Calculated properties

crystal  symmetry  case  measured  theory  remark  theoretical smallest direct gap [eV]
spinel CdCr2O4  Fd-3m  -  -  HSEsol  -  4.02
hexagonal TbInO3  P63cm, #185  at the r²SCAN equilibrium geometry  -  TASK  4f levels left out  3.73
CsB3O5  P212121, #19  at the r²SCAN equilibrium geometry  optical gap 7.42 eV (absorption edge)  HSE06 with spin-orbit coupling  -  7.25
Sm4GaSbS9  Aea2, #41  at the r²SCAN equilibrium geometry  band gap 2.23 eV (orthorhombic)  LC-ωPBE  4f levels left out  7.92
BiCdO2Cl  P21/m, #11  at the r2SCAN+rVV10 geometry  -  G0W0 from HSE06  -  5.04
weissbergite (TlSbS2)  P-1, #2  -  smallest direct gap 1.69 eV (300 K, reflectivity)  rVV10  -  1.04
ilmenite NiTiO3  R-3  on the r2SCAN+U structure  -  G0W0 from r2SCAN  -  3.72
wulfenite (PbMoO4)  I41/a, #88  at the r²SCAN equilibrium geometry  -  LC-ωPBE  -  8.81
bowieite (Rh2S3)  -  -  band gap 0.8 eV (300 K, thermal activation)  HSE06  -  1.19
Cs2AgVS4  Fddd, #70  at the r2SCAN+rVV10 geometry  -  G0W0 from r2SCAN  -  3.05
cerussite (PbCO3)  Pnma  -  band gap 4.4 eV  PBE+D3  D3 may have made this false  3.29
CuNb3O8  P21/c  -  smallest direct gap 1.45 eV (powder, optical absorption edge)  optB88-vdW  -  0.87
Ru2Si3  Pbcn, #60  -  band gap 1.1 eV (300 K)  PBE+D3  -  0.57
RbTbSe2  R-3m, #166  -  -  rev-vdW-DF2  4f levels left out  2.51
Cu2ZnSiS4  Pmn21  -  smallest direct gap 3.32 eV (wurtz-stannite, 300 K)  revPBE  -  1.19
tetragonal Na3SbS4  -  -  -  r2SCANh  -  3.15
Cr2O3  R-3c  -  Cr2O3 (corundum, R-3c): smallest direct gap 3.2 eV (film, 300 K, UV-Vis-IR absorption)  r2SCANh  -  4.05
NaInO2  R-3m, #166  at the r²SCAN equilibrium geometry  band gap 3.9 eV (powder)  G0W0 from HSE06  -  4.76
Ag2WO4  Pnn2, #34  -  optical gap 3.22 eV (at an unstated temperature, on a commercial sample)  r2SCAN  -  1.89
KBaB5O9  P21/c, #14  at the r²SCAN equilibrium geometry  -  G0W0 from PBE  -  8.02
Na2In2GeS6  Cc  -  band gap 3.17 eV (powder, 298 K, UV-vis diffuse reflectance)  r2SCANh  -  3.47
orthorhombic I  Cmce, #64  -  band gap 1.3 eV  HSE06+D3  -  2.14
In2BP3O12  P63/m  on the r2SCAN structure  -  HLE17  -  4.90
double perovskite Ca2AlNbO6  -  -  -  HSE06  -  5.25